First-principles data

1. Ti29N35 (space group P-1, no. 2): OFR2 magnetic moment 0.00 μB/atom
2. thorium oxysulfide (space group P2_13, no. 198): r2SCAN+rVV10 density 7.70 g/cm³, energy above competing phases 107 meV/atom, cohesive energy 7.39 eV/atom [lab value: ThOS (PbFCl type, P4/nmm): density 8.78 g/cm³ (X-ray density)]
3. NaBiS2 (space group P41212): r2SCANh calculated band gap 1.98 eV [lab value: NaBiS2 (alloy, Fm-3m): band gap 1.4 eV (nanostructure, optical absorption)]
4. ScHf4Mo4Sn3B12 (space group P-3m1, no. 164): PBEsol volume 12.0 Å³/atom
5. TlNdO3 (space group Ibca, no. 73): HSE06 (remark: 4f levels left out) calculated least direct gap 2.26 eV
6. Nb3Cr3C (space group Fd-3m, no. 227): r2SCAN bulk modulus 250 GPa
7. CsPb30Se30Br (space group R-3, no. 148), (4-3-11) surface plane: r2SCAN surface energy 0.30 J/m2
8. Ag11V12O36 (space group C2, no. 5): r2SCAN+U bulk modulus 36 GPa